Computed values

| formula | space group | case | theory | remark | result | measured |
|---|---|---|---|---|---|---|
| Ru6Ti5As | Immm | - | GGA-PBEsol | - | Debye temperature ΘD from the average sound velocity 497.1 K | - |
| AlLuMgO4 | R3m | (11-20)-oriented surface, 8.4 Å film | r²SCAN+D3(BJ) | - | conduction band minimum below the vacuum level 1.67 eV | - |
| HfGeO4 | Cmmm | neutral O vacancy (next to 1 Ge and 2 Hf), 24-atom cell | r²SCAN | - | average outward breathing displacement of the defect's nearest neighbours -0.124 angstrom; maximum atomic displacement in the host lattice 0.534 angstrom | - |
| Cu2MgSiS4 | I-42m | - | r²SCAN | - | atomic volume 18.6 Å³/atom | Cu2MgSiS4 (Pmn21): volume 18.83 Å³/atom (293 K, diffraction) |
| 3R-moly disulfide | - | Si_Mo, 1 in 12 | optB88-vdW | doubtful: the moment doesn't fit the electron count, so bands are partly filled on this k-mesh | total spin moment per cell 1.629 μ_B; highest spin moment of any atom 0.206 μ_B | - |
| FeSi | Pm-3m | Bi substituting for Si, 1 in 16 | PET-MAD-S 1.6 (machine-learned potential) | - | substitution energy E_sub 5.94 eV | - |
| AlPt9Ta2 | P4/mmm | - | AM05 | - | density of states within about 0.4 eV of the Fermi energy 0.654 states/eV per atom | - |
| ZnCdO2 | Pna21 | (100)-oriented surface, 11.8 Å film | MACE-MPA-0 (machine-learned potential) | - | surface energy σ 0.71 J/m2 | - |
| AlInSb2 | Pm | Al_i⁰, 48-atom cell, from the pure elements | AM05 | doubtful: it includes the strain energy of another functional's geometry | formation energy 1.70 eV | - |
| NiRuSc2 | Fm-3m | - | PET-OMat-S (machine-learned potential) | - | lowest zone-center optical phonon frequency (negative if imaginary) 153.7 cm^-1 | - |
| palladium(II) selenite (PdSeO3) | C2/m | sheet, 3 layers | optB88-vdW | - | conduction band minimum below the vacuum level 4.66 eV | - |
| MnFe2Ni3 | Amm2 | (110) surface, 6.1 Å film | r²SCAN | - | magnetic moment 2.05 Bohr magnetons per atom | - |
| AlGa4Ir | I4/mcm | Sn_Ga, 1 in 16 | r²SCAN+D3(BJ)-ATM | doubtful: it includes the strain energy of another functional's geometry | substitution energy E_sub 0.18 eV | - |
| Na3HS2O8 | P21/c | P substituting for O (site 2 of 8), 1 in 32 | r²SCAN | - | calculated E_LUMO − E_HOMO 1.919 eV | - |
| Al3AuLa3 | C2/m | Au_Al⁰ (next to 2 Al), 42-atom cell | v2-sregTM | - | density of states within about 0.4 eV of the Fermi energy 0.673 states/eV per atom | - |
| Ag2RhMg3 | P4/mmm | (110)-oriented surface, 11.2 Å film | rVV10 | - | density of states within about 0.2 eV of the Fermi energy 0.383 states/eV per atom | - |
| LiMgWPd9 | I4/mmm | - | r²SCAN+SOC | - | density of states within about 0.4 eV of the Fermi energy 0.715 states/eV per atom; E_mix (ref. Mg2WPd9 and Li2WPd9, both P4/mmm) 3.913 meV atom⁻¹ | - |
| HPb2PF10 | P-1 | - | evGW@r²SCAN | - | calculated widest gap in the density of states around EF 9.417 eV; calculated E_LUMO − E_HOMO 9.417 eV | - |
| InYBi2O6 | Pc | - | r²SCAN | doubtful | direction-averaged hole mass mh (harmonic mean) 2.216 m_e | - |
| RbK2Cu3As2 | R-3m | S substituting for As, 1 in 8 | r²SCAN+D3(BJ)-ATM | - | calculated widest gap in the density of states around EF 1.265 eV; calculated E_LUMO − E_HOMO 0.000 eV | - |
| In2TeSe | R-3m | Cl_Se, 1 in 7 | GGA-PBEsol | - | density of states within about 0.4 eV of the Fermi energy 0.469 states/eV per atom | - |
| Cu2BaSi | P63/mmc | (11-20)-oriented surface, 10.3 Å film | LDA | doubtful: it includes the strain energy of another functional's geometry | surface energy σ 1.28 J/m2 | - |
| Sr2AsI | - | (11-20) film, about 9 Å thick (on the ordered crystal's own axes), with Sb for the outermost As | rev-vdW-DF2 | - | VBM depth below vacuum 3.83 eV | - |
| Rh2NiAl4 | R-3m | - | HSE06 | - | calculated bandgap energy 0.00 eV | - |
| HfVGe | P4/nmm | (100) surface, 14.6 Å film | HSE06 | doubtful: it includes the strain energy of another functional's geometry | surface energy σ 2.68 J/m2 | - |
| Ni5Fe4 | Immm | - | r²SCAN | - | density of states within about 0.2 eV of the Fermi energy 0.758 states/eV per atom; spin polarization ratio near the Fermi energy -60.92 %; highest spin moment of any atom 3.011 μ_B | - |
| VCsSe3 | C2221 | - | TPSSh | doubtful | calculated widest gap in the density of states around EF 0.248 eV; calculated E_LUMO − E_HOMO 0.248 eV | - |
| CoMn2V | Fm-3m | (110)-oriented surface, 6.0 Å film | LDA | doubtful | calculated bandgap energy 0.00 eV | - |
| Pt4Rh5Ir | P4/mmm | Au_Rh (site 1 of 3), 20% Au | LDA | - | density of states within about 0.4 eV of the Fermi energy 1.428 states/eV per atom | - |
| CoMg | Fd-3m | Co_i⁰, 24-atom cell, Mg-rich | HSE06 | doubtful: it includes the strain energy of another functional's geometry | formation energy 1.37 eV | - |
| Li2FrAs | - | (010) film, about 14 Å thick (on the ordered crystal's own axes), with Ag for the outermost Li | GGA-PBEsol | - | nearest-neighbor distance averaged over all atoms 2.768 angstrom; height difference Δz between the highest and lowest atoms 12.53 angstrom; distance from a substituent to the closest unsubstituted atom of the slab 2.482 angstrom | - |
| NiPt2Co4Fe3 | P4mm | Pt_Fe⁰ (site 2 of 3), 40-atom cell, from the pure elements | GGA-PBEsol | - | formation energy 0.13 eV | - |